We ran DD-r2SCANH with spin-orbit coupling on monoclinic Ca2Ag2Bi2Ge2(OH)2S7 (space group P21/m) and found that its calculated band gap is 0.9 eV.
We ran HSE on triclinic Ti16Ge8O47Te (space group P1) (no spin) and found that its calculated band gap is 3.2 eV.
When tetragonal BaSrTiO4 (barium strontium titanium oxide) (space group P4/nmm) is calculated with HSE, the calculated band gap is 3.5 eV.
When SrCuScS3 (Cmcm) is measured, the band gap is 2.24 eV (powder, diffuse reflectance). We ran r²SCAN on orthorhombic SrCuScS3 (strontium copper scandium sulfide) (space group Cmcm) and found that its calculated band gap is 1.2 eV.